Computed values

- chalcopyrite copper aluminum diselenide, under uniaxial strain of +2.25% in the [110] direction, other dimensions fixed: HSE06 hybrid DFT calculated minimum direct band gap 2.176 eV, energy relative to the unstrained structure 3.740 meV/atom, uniaxial stress (tension positive) 2.378 GPa; vs measured: unstrained CuAlSe2 (chalcopyrite, I-42d): band gap = 2.7 eV (direct)
- Hg3Sc6CdMg2 (Cmmm): DFT-LDA electronic density of states near the Fermi level (within about 0.4 eV) 1.027 states/eV per atom
- LiInZrSe3 (P21/m): DFT (PBEsol) ΔEf -1.02 eV/atom
- GaBP2 (P3m1): r2SCAN meta-GGA V/N 15.8 A^3/atom
- LaCuOTe (lanthanum copper oxytelluride) (P4/nmm), same cell size and shape as AcCuOTe: HSE06 hybrid DFT min. optical phonon freq. at Γ (imag. as negative) 34.27 cm-1
- W2S3Se (Imm2), on the lattice of Sn2S3Se: optB88-vdW electronic density of states near the Fermi level (within about 0.4 eV) 0.601 states/eV per atom
- Cu6AlRh (P4/mmm): PET-OMat-S (machine-learned potential) min. optical phonon freq. at Γ (imag. as negative) 118.3 cm-1
- Sn3HfSSe7 (P3m1), biaxial ε∥ = -2.4%, (0001) plane: r2SCAN+D3(BJ) (remark: without LO-TO splitting) maximum zone-center phonon frequency (no LO-TO splitting) 337 cm-1
- 2H-silver aluminate: r2SCAN0 calculated minimum direct band gap 5.232 eV
- In4N2PSb (P3m1), -3% equibiaxial strain in (0001), other strain components zero: CHGNet 0.3.0 (machine-learned potential) (remark: doubtful: it relaxed to a cell whose proportions differ from the given one's by over 8%; without LO-TO splitting) maximum zone-center phonon frequency (no LO-TO splitting) 399 cm-1
- AlCuW (P3112): r2SCAN meta-GGA ΔEf 0.22 eV/atom
- zinc-blende GaN (F-43m): N12 V/N 11.2 A^3/atom; vs measured: GaN (P63mc): volume = 11.52 Å³/atom (diffraction)
- Ga3AlNAs3 (Pm): DFT (PBEsol) V/N 19.2 A^3/atom
- β-Sn (I41/amd), -1% biaxial strain in the (110) plane: r2SCAN+rVV10 electronic density of states near the Fermi level (within about 0.2 eV) 0.429 states/eV per atom, average Fermi velocity 13.55 10⁵ m/s, Drude plasma energy ħω_p averaged over directions 9.170 eV, orientationally averaged ρλ figure of merit 8.659 10⁻¹⁶ Ω m², energy relative to the unstrained structure 2.045 meV/atom, average in-plane normal stress (+ tensile, − compressive) -1.188 GPa
- Sc2C (discandium carbide) (Fd-3m): r2SCAN+SOC ΔEf -0.64 eV/atom
- HfZrS3Se (Pm), +2% uniaxial strain along [001]: rVV10 min. optical phonon freq. at Γ (imag. as negative) 56.02 cm-1